Calculated properties

With DFT (r2SCAN), we obtain for Cu2Ga3 (P-3m1) (remark: without LO-TO splitting) a highest phonon wavenumber at q = 0 (without LO–TO splitting) of 232 cm-1.
Calculations on Al2PtSr (R-3m) with DFT (PBEsol) (remark: without LO-TO splitting) yield a highest phonon wavenumber at q = 0 (without LO–TO splitting) of 354 cm-1.
With DFT (r2SCAN), we obtain for CaInO2Cl (C2/m) (remark: without LO-TO splitting) a highest phonon wavenumber at q = 0 (without LO–TO splitting) of 589 cm-1.
With PET-OMat-S (machine-learned potential), we obtain for L12 CrPt3 (remark: without LO-TO splitting) a highest phonon wavenumber at q = 0 (without LO–TO splitting) of 198 cm-1.
With DFT (PBEsol), we obtain for Cl6CsMoNa (P312) (+1.2% (0001) biaxial strain) (remark: without LO-TO splitting) a highest phonon wavenumber at q = 0 (without LO–TO splitting) of 326 cm-1.
With DFT (PBEsol), we obtain for Cu2MgSeSiTe3 (Cm) (biaxially strained by +2.25% in the (001) plane, cell otherwise fixed) (remark: without LO-TO splitting) a highest phonon wavenumber at q = 0 (without LO–TO splitting) of 347 cm-1.
With DFT (r2SCAN), we obtain for ordered In0.25Ga0.75P0.5Sb0.5 (R3m) (shear strain of +3% between the [11-20] and [1-100] directions) (remark: without LO-TO splitting) a highest phonon wavenumber at q = 0 (without LO–TO splitting) of 356 cm-1.
With PET-OMat-S (machine-learned potential), we obtain for GeLa2Rh3 (R-3m) (biaxially strained by -4.5% in the (0001) plane, cell otherwise fixed) (remark: without LO-TO splitting) a highest phonon wavenumber at q = 0 (without LO–TO splitting) of 290 cm-1.
Calculations on BaBr6Ca2 (P-31m) with DFT (LDA) (remark: without LO-TO splitting) yield a highest phonon wavenumber at q = 0 (without LO–TO splitting) of 224 cm-1.
Calculations on inverse Heusler CoFe2Si (F-43m) with DFT (r2SCAN) (remark: without LO-TO splitting) yield a highest phonon wavenumber at q = 0 (without LO–TO splitting) of 343 cm-1.
With MACE-MPA-0+D3(BJ) (machine-learned potential), we obtain for Ba3Se5V (I4/mcm) (remark: without LO-TO splitting) a highest phonon wavenumber at q = 0 (without LO–TO splitting) of 312 cm-1.
Calculations on NiAs-type IrSn (P63/mmc) (+1% biaxial strain in the (11-20) plane) with MACE-MPA-0 (machine-learned potential) (remark: without LO-TO splitting) yield a highest phonon wavenumber at q = 0 (without LO–TO splitting) of 157 cm-1.
Calculations on Co2FeAl (P4/mmm) with hybrid DFT (HSE06) (remark: without LO-TO splitting) yield a highest phonon wavenumber at q = 0 (without LO–TO splitting) of 351 cm-1.
With WC, we obtain for BaCdSn (P6_3/mmc) (remark: without LO-TO splitting) a highest phonon wavenumber at q = 0 (without LO–TO splitting) of 162 cm-1.
Calculations on ordered PbS0.5Se0.5Te (C2) with DFT (PBEsol) (remark: without LO-TO splitting) yield a highest phonon wavenumber at q = 0 (without LO–TO splitting) of 265 cm-1.
Calculations on MgZn7SSe7 (P3m1) with DFT (PBEsol) (remark: without LO-TO splitting) yield a highest phonon wavenumber at q = 0 (without LO–TO splitting) of 335 cm-1.
Calculations on AgGaO5S (C2/c) with MACE-MPA-0 (machine-learned potential) (remark: without LO-TO splitting) yield a highest phonon wavenumber at q = 0 (without LO–TO splitting) of 1019 cm-1.
With hybrid DFT (HSE06), we obtain for lithium boron nitride (Li3BN2) (P4_2/mnm) (under 10 GPa) (remark: without LO-TO splitting) a highest phonon wavenumber at q = 0 (without LO–TO splitting) of 1806 cm-1.
With DFT (r2SCAN), we obtain for BaSI (Immm) (remark: without LO-TO splitting) a highest phonon wavenumber at q = 0 (without LO–TO splitting) of 488 cm-1.
With DFT (r2SCAN), we obtain for ordered Cd0.25Hg0.25Zn0.5S (P-42m) (remark: without LO-TO splitting) a highest phonon wavenumber at q = 0 (without LO–TO splitting) of 306 cm-1.
With PET-OMAD-S (machine-learned potential), we obtain for In2La3 (Immm) (-3.6% (010) biaxial strain) (remark: without LO-TO splitting) a highest phonon wavenumber at q = 0 (without LO–TO splitting) of 157 cm-1.
With PET-OMat-S (machine-learned potential), we obtain for ordered Mg0.5Cd0.25Zn0.25S (P3m1) (remark: without LO-TO splitting) a highest phonon wavenumber at q = 0 (without LO–TO splitting) of 383 cm-1.
With DFT (PBEsol), we obtain for BIn3N7Sc3 (R3m) (remark: without LO-TO splitting) a highest phonon wavenumber at q = 0 (without LO–TO splitting) of 657 cm-1.
Calculations on Fr3CsBr4Cl4 (Amm2) with PET-MAD-S 1.6 (machine-learned potential) (remark: without LO-TO splitting) yield a highest phonon wavenumber at q = 0 (without LO–TO splitting) of 250 cm-1.
With SevenNet-l3i5 (machine-learned potential), we obtain for Ga2PtRuTi2 (P-6m2) (remark: without LO-TO splitting) a highest phonon wavenumber at q = 0 (without LO–TO splitting) of 263 cm-1.
Calculations on TiRuCN (Pmm2) with MACE-MPA-0 (machine-learned potential) (remark: without LO-TO splitting) yield a highest phonon wavenumber at q = 0 (without LO–TO splitting) of 475 cm-1.
Calculations on Al2GaN4Y (Pmm2) (+3.6% strain along the [010] axis, no transverse cell relaxation) with hybrid DFT (HSE06) (remark: without LO-TO splitting) yield a highest phonon wavenumber at q = 0 (without LO–TO splitting) of 704 cm-1.
With DFT (r2SCAN), we obtain for BaGeO3 (R-3) (+1% biaxial strain in the (11-20) plane) (remark: without LO-TO splitting) a highest phonon wavenumber at q = 0 (without LO–TO splitting) of 690 cm-1.
Calculations on CuIn5 (P-3m1) with DFT (PBEsol) (remark: without LO-TO splitting) yield a highest phonon wavenumber at q = 0 (without LO–TO splitting) of 179 cm-1.
With DFT (r2SCAN), we obtain for CaMgRh2C2 (Fmmm) (on the lattice of CaMgRh2N2) (remark: without LO-TO splitting) a highest phonon wavenumber at q = 0 (without LO–TO splitting) of 980 cm-1.
Calculations on rock-salt ScN (Fm-3m) with PET-OMat-S (machine-learned potential) (remark: without LO-TO splitting) yield a highest phonon wavenumber at q = 0 (without LO–TO splitting) of 278 cm-1. When ScN (Fm-3m) is measured, the highest zone-centre phonon is 340.7 cm⁻¹ (film, spectroscopic ellipsometry).
With DFT (PBEsol), we obtain for Be2Hg5Te7 (R3m) (remark: without LO-TO splitting) a highest phonon wavenumber at q = 0 (without LO–TO splitting) of 479 cm-1.